Computed values

Within BEEF-vdW, SnMgLi2Te4 in I-4, tetragonal is found to have an average volume per atom of 34 Å^3/atom.
Pd2CoMgB in P4/mmm, tetragonal was studied in HSE06, where its average volume per atom equals 13 Å^3/atom.
In5P2Bi2Sb in C2 (-0.75% biaxial strain in the (001) plane) was studied in PBEsol, where its average volume per atom equals 31 Å^3/atom.
Within r2SCAN, Ag3Co4 in R-3m, rhombohedral (-0.75% axial strain in the [11-20] direction) is found to have an average volume per atom of 14 Å^3/atom.
C6H16B2Cl4N2 in P-1, triclinic (+1.5% equibiaxial strain in (001)) was studied in rVV10, where its average volume per atom equals 10 Å^3/atom.
Within PET-OMat-S (machine-learned potential), IrRu in Pmma, orthorhombic is found to have an average volume per atom of 14 Å^3/atom.
Within r2SCAN+rVV10, TiSn3S7Te in P3m1 (+2.4% uniaxial strain along [11-20]) is found to have an average volume per atom of 23 Å^3/atom.
Within r2SCAN+SOC, Nb6TaZr in Amm2, orthorhombic is found to have an average volume per atom of 19 Å^3/atom.
Within r2SCAN+D3(BJ), VW3S4Se4 in Imm2 is found to have an average volume per atom of 19 Å^3/atom.
stannite-type silver zinc tin sulfide was studied in r2SCAN, where its average volume per atom equals 23 Å^3/atom.
Within SevenNet-l3i5 (machine-learned potential), BeCd7S7Se in R3m, rhombohedral is found to have an average volume per atom of 25 Å^3/atom.
As measured, unstrained TaSi2 (P6422) has a volume of 14.47 Å³/atom (diffraction). C40 TaSi2 in P6422 (+1% uniaxial strain along [11-20]) was studied in AM05, where its average volume per atom equals 14 Å^3/atom.
Within r2SCAN, Zn4Hg2S2Te3Se in Cm, monoclinic is found to have an average volume per atom of 27 Å^3/atom.
chalcopyrite zinc silicon arsenide (+3.6% axial strain in the [001] direction) was studied in PBEsol, where its average volume per atom equals 22 Å^3/atom.
Experiment gives unstrained Ba2SnO4 (I4/mmm) a volume of 16.17 Å³/atom (diffraction). Within PBEsol, Ruddlesden-Popper barium orthostannate in I4/mmm, tetragonal (+1% axial strain in the [110] direction) is found to have an average volume per atom of 16 Å^3/atom.
Ga4In3P3Sb4 in R3m, rhombohedral (at 6 GPa) was studied in r2SCAN, where its average volume per atom equals 25 Å^3/atom.
Within LDA, Al8W in I4/mmm, tetragonal (+2% equibiaxial strain in (001)) is found to have an average volume per atom of 16 Å^3/atom.
Within r2SCAN, BiZnK in P4/nmm, tetragonal is found to have an average volume per atom of 31 Å^3/atom.
Within HSE06, TiHgCu2S4 in I-42m, tetragonal is found to have an average volume per atom of 20 Å^3/atom.
When SrSnO3 (Pnma) at ambient pressure is measured, the volume is 13.07 Å³/atom (diffraction). Within HSE06, tetragonal perovskite strontium stannate (at 3 GPa) is found to have an average volume per atom of 13 Å^3/atom.
Within LDA, Al3B3N5Sb in Cm, monoclinic is found to have an average volume per atom of 14 Å^3/atom.
Within rVV10, C4H10Se in P2_1, monoclinic (at 2 GPa) is found to have an average volume per atom of 8 Å^3/atom.
Within PET-OMAD-S (machine-learned potential), B7N2P3As2 in R3m is found to have an average volume per atom of 11 Å^3/atom.
Within r2SCAN+D3(BJ)-ATM, Ge2H4O2SSe in Pc, monoclinic (at 1 GPa) is found to have an average volume per atom of 14 Å^3/atom.